crystal & space group & case & functional & remark & result & expt. \\
\hline
LaBa$_{2}$NbO$_{6}$ & Amm2 & in the LaPb$_{2}$NbO$_{6}$ lattice & HSE06@PBE & - & calculated smallest direct gap 4.618 eV & - \\
W2CoNi & Pmmm & +1.5% biaxial strain in the (001) plane & PW91 & - & density of states within about 0.2 eV of the Fermi level 0.751 states/eV per atom; mean Fermi velocity 3.655 10⁵ m/s & - \\
ordered PbSe$_{0.5}$Te$_{0.5}$ & R$\bar{3}$m & in the Sn$_{2}$SeTe lattice & SevenNet-0 (machine-learned potential) & - & elastic constant C44 42.09 GPa; Poisson's ratio (Hill average) 0.336; longitudinal speed of sound in a polycrystal 3.120 km/s; transverse speed of sound in a polycrystal 1.552 km/s; elastic Debye temperature 166.5 K & - \\
AgCd & P$\bar{6}$m2 & - & CHGNet 0.3.0 (machine-learned potential) & - & volume 19.6 Å³ per atom & AgCd (Pm-3m): volume = 18.46 Å³/atom (diffraction) \\
Hf$_{2}$SeSF$_{4}$ & P4/mmm & - & HSE06@PBE & - & calculated smallest direct gap 2.298 eV & - \\
Fe$_{4}$CoNi & Pm & - & PW91 & doubtful: it includes the strain energy of another functional's geometry & formation energy 0.03 eV per atom & - \\
BaPbZr$_{2}$O$_{6}$ & Pmm2 & - & MACE-MPA-0 (machine-learned potential) & - & formation energy -2.98 eV per atom & - \\
V$_{4}$Ni$_{4}$GaSi$_{3}$ & P$\bar{4}$3m & in the V$_{4}$Ni$_{4}$SnSi$_{3}$ lattice & DFT (PBE) & - & net magnetic moment 0.24 μB per atom & - \\
Bi$_{3}$SbSe$_{3}$Te$_{3}$ & Cm & - & DFT (r2SCAN) & - & volume 32.8 Å³ per atom & - \\
ordered Ga$_{0.75}$Al$_{0.25}$P$_{0.5}$As$_{0.5}$ & Pm & -0.8% (001) biaxial strain & HSE06@PBE & - & calculated band gap 1.86 eV & - \\
Pb$_{2}$GaTaN$_{4}$ & P4mm & - & HSE06@PBE & - & calculated band gap 1.12 eV & - \\
rhombohedral LiNbO$_{3}$ & R3c & uniaxially strained by -1.2% along [0001] & HSE06@PBE & - & calculated smallest direct gap 5.508 eV & unstrained LiNbO3 (R3c): smallest direct gap = 3.9 eV (single crystal, 298 K, direct transition) \\
ordered Mg$_{0.5}$Zn$_{0.5}$O & R$\bar{3}$m & - & DFT (LDA) & - & volume 9.2 Å³ per atom & - \\
In2Sc3N5 & Immm & - & DFT (PBE) & doubtful: it includes the strain energy of another functional's geometry & formation energy -1.03 eV per atom & - \\
LaFeO3 & R-3c & started as R3c & DFT (PBE) & - & calculated band gap 0.00 eV & - \\
zinc-blende GaN & - & -2.4% (110) biaxial strain & Tersoff (force field) & - & volume 11.0 Å³ per atom & unstrained GaN (P63mc): volume = 11.52 Å³/atom (diffraction) \\
In$_{3}$B$_{5}$Sb$_{8}$ & P3m1 & - & PBE+D3(BJ) & - & density 6.720 g/cm³; mean distance to the nearest neighbour 2.389 Å; lattice constant a 3.621 Å; lattice constant c 29.87 Å; mean distance from the In site to its first shell of neighbours 3.045 Å & - \\
ordered Hf$_{0.25}$Zr$_{0.5}$Ti$_{0.25}$O$_{2}$ & C222 & +3.6% (001) biaxial strain & DFT (PBEsol) & - & lattice constant a 5.757 Å; lattice constant b 10.76 Å; lattice constant c 5.315 Å; density 5.414 g/cm³; mean distance to the nearest neighbour 2.015 Å; shortest distance from O to its first shell of neighbours 1.964 Å & - \\
ZrNbCl$_{6}$ & Fm$\bar{3}$m & - & DFT (PBEsol) & - & lattice constant a 9.764 Å; density 2.832 g/cm³; mean distance to the nearest neighbour 2.421 Å & - \\
TiCoGeSi$_{3}$ & C2 & - & DFT (PBEsol) & - & volume 13.2 Å³ per atom & - \\
ordered Mg$_{0.5}$Zn$_{0.5}$Cl$_{2}$ & C2/m & +1.6% equibiaxial strain in (100), other strain components zero & PBE+D3(BJ) & - & mean distance to the nearest neighbour 2.495 Å; shortest distance from Cl to its first shell of neighbours 2.491 Å; longest distance from Cl to its first shell of neighbours 2.521 Å & - \\
Ba2TiSnO6 & P4/mmm & - & PET-MAD-S 1.6 (machine-learned potential) & - & volume 13.5 Å³ per atom & - \\
hexagonal close-packed Pd & - & - & GFN1-xTB (tight binding) & without LO-TO splitting & highest zone-center phonon frequency 182 cm⁻¹ & - \\
β′-TaRu & - & initial space group Cmmm & TPSS & doubtful: it includes the strain energy of another functional's geometry & energy relative to the P4/mmm structure 1.16 meV/atom & - \\
SrZnSi$_{3}$ & I4mm & - & PET-MAD-S 1.6 (machine-learned potential) & without LO-TO splitting & highest zone-center phonon frequency 348 cm⁻¹ & - \\
TlAlF4 & I4/mcm & +1.5% biaxial strain in the (110) plane, other dimensions held & PW91 & - & hole mass (harmonic mean over directions) 1.305 m_e & - \\
ordered In$_{0.5}$Ga$_{0.5}$N & P3m1 & uniaxially strained by +1.2% along [1$\bar{1}$00] & GFN1-xTB (tight binding) & - & energy relative to the unstrained cell 0.688 meV/atom; uniaxial stress, positive in tension 1.232 GPa & - \\
BiVBr$_{6}$ & - & sheet, uniaxial ε = +3% along the shortest lattice translation & DFT (PBE) & - & net magnetic moment 0.25 μB per atom & - \\
TaSbO$_{5}$ & I4mm & - & PET-MAD-S 1.6+D3(BJ) (machine-learned potential) & without LO-TO splitting & highest zone-center phonon frequency 1006 cm⁻¹ & - \\
fluorite-type PtIn$_{2}$ & - & under 1 GPa pressure & DFT (PBEsol) & without LO-TO splitting & highest zone-center phonon frequency 143 cm⁻¹ & - \\
LiPtAl2 & Fm-3m & - & DFT (r2SCAN) & - & volume 13.9 Å³ per atom & volume = 13.44 Å³/atom (diffraction) \\
Rh2O3(II)-type In$_{2}$O$_{3}$ & - & uniaxially strained by -1.2% along [001] & DFT (PBEsol) & - & lattice constant a 8.016 Å; lattice constant b 5.544 Å; lattice constant c 5.548 Å; density 7.480 g/cm³; mean distance to the nearest neighbour 2.140 Å; shortest distance from In to its first shell of neighbours 2.131 Å & In2O3 (Pbcn): a = 7.929, b = 5.482, c = 5.59 Å (powder, on the paper's own axes); unstrained In2O3 (D5_3, Ia-3): density = 7.179 g/cm³ \\